Calculated properties

Compound	Symmetry	Case	Functional	Remark	Result	observed
PdPtSi2	Pmn21	-1% biaxial strain in the (001) plane	PBE	-	longest Si–X distance (X = first-shell neighbor) 2.825 Å; strain component in the direction normal to (001) 1.073 %	-
In5Al3P8	R3m	R3m order with 12% unlike pairs	SevenNet-0 (machine-learned potential)	-	E_rel (reference: R3m ordering, 25% unlike pairs) 1.482 meV atom⁻¹	-
LaMg7	P4/mmm	-	r2SCAN	-	E_form -0.04 eV per atom	-
monoclinic BaBiO3	C2/m	-	PBEsol	-	density of states within about 0.2 eV of the Fermi energy 0.069 states/eV per atom	-
ordered Sn0.5Si0.5O2	C2	+3% uniaxial strain along [001]	PBEsol	-	strain energy Es 0.966 meV atom⁻¹; axial stress under uniaxial loading (tensile positive) 0.801 GPa	-
AlGaNAs	P3m1	-	PBEsol	-	density of states within about 0.2 eV of the Fermi energy 0.103 states/eV per atom	-
BaPbPI	Pmm2	-	GLLB-SC	-	electron effective mass 0.68 m₀	-
NiPt2Fe	P4/mmm	-	PBE	-	density of states within about 0.2 eV of the Fermi energy 0.789 states/eV per atom; average Fermi velocity 3.712 10⁵ m/s; spin polarisation near the Fermi level -54.41 %; highest spin moment of any atom 3.182 μB	-
AuCs2PBr6	P4/mmm	-	SevenNet-l3i5 (machine-learned potential)	-	cell volume per atom 32.9 Å3/atom	-
Sb2FeAlO6	C2/m	-	MACE-MPA-0 (machine-learned potential)	-	Hill shear modulus 65.53 GPa; Young's modulus E in the Hill approximation 162.2 GPa; Poisson's ratio νH in the Hill approximation 0.238; vL (polycrystal) 5.774 km/s; polycrystalline transverse sound velocity 3.386 km/s; Debye temperature from elastic constants 484.6 K	-
ZnCdSSe	R3m	-	PBEsol	-	electron effective mass 0.10 m₀	-
K2S2O4ClF	Pm	-2% uniaxial strain along [100]	r2SCAN	doubtful	directionally averaged hole effective mass (harmonic mean) 0.567 m₀	-
Ni9La2Si6	P6/mmm	-	PBE	-	highest spin moment of any atom 0.000 μB	-
WHf3CN3	P4mm	-	PBE	-	E_form -1.13 eV per atom	-
Cs2S3 (dicesium trisulfide)	Cmc21	-	PBEsol	-	cell volume per atom 33.1 Å3/atom	volume 34.21 Å³/atom (diffraction)
NaBiS2	R-3m	at 4.5 GPa	GW (G0W0@PBE)	-	calculated lowest direct bandgap 2.165 eV	NaBiS2 (alloy, Fm-3m): band gap 1.4 eV (nanostructure, optical absorption)
ordered In0.75Ga0.25Se	Pm	-	PBE+D3(BJ)	-	compression modulus 28 GPa	-
ordered Ge0.625Si0.375	R3m	+2.25% uniaxial strain along [0001], other dimensions held	PBEsol	-	⟨dNN⟩ 2.421 Å; d_min(Si–first shell) 2.417 Å; longest Si–X distance (X = first-shell neighbor) 2.437 Å	-
tetragonal GeS2	I-42d	-1% biaxial strain in the (110) plane	PBE+D3(BJ)	-	electron effective mass 0.70 m₀	-
NbSnHf2O8	Amm2	-	PW91	-	calculated VBM–CBM gap 0.00 eV	-
Li2HfO3 (lithium hafnate)	Immm	-	PBE	-	calculated VBM–CBM gap 4.11 eV	-
anatase-type tin dioxide	-	-1% uniaxial strain along [110]	mBJ	-	calculated lowest direct bandgap 3.848 eV	unstrained SnO2 (tetragonal, P42/mnm): band gap 3.54 eV (300 K)
InScCdO4	R3m	+3% uniaxial strain along [0001]	RPBE	-	electron effective mass 0.25 m₀	-
BiInCu6	Pmm2	+1.2% biaxial strain in the (001) plane	PBE	-	cell volume per atom 15.7 Å3/atom	-
cubic STO	Pm-3m	+2.4% biaxial strain in the (110) plane	PBE	-	wavenumber of the lowest-lying optical phonon at the Brillouin zone centre (negative if imaginary) -229.6 1/cm	-
ZrTi3O8	Cm	-	PBEsol	-	directionally averaged hole effective mass (harmonic mean) 2.729 m₀	-
wurtzite indium arsenide	P63mc	+1.5% biaxial strain in the (0001) plane	GFN1-xTB (tight binding)	-	wavenumber of the lowest-lying optical phonon at the Brillouin zone centre (negative if imaginary) 19.07 1/cm	-
BiInAuCo	Pmn21	+4.5% shear strain between [001] and [010]	PBEsol	-	density of states within about 0.2 eV of the Fermi energy 0.611 states/eV per atom; strain energy Es 4.020 meV atom⁻¹; σ_shear 1.459 GPa	-
Hg4TeO7	F-43m	-	SevenNet-l3i5 (machine-learned potential)	-	cell volume per atom 18.4 Å3/atom	-
SnGeSSe3	P3m1	-	r2SCAN+D3(BJ)	-	directionally averaged hole effective mass (harmonic mean) 0.457 m₀	-
GaInPAs	P3m1	+2.4% biaxial strain in the (0001) plane	r2SCAN	-	strain energy Es 11.71 meV atom⁻¹; average in-plane stress (tensile positive) 3.169 GPa	-
ordered NaCl0.75Br0.25	P4/mmm	-	SevenNet-0 (machine-learned potential)	-	E_form -1.67 eV per atom	-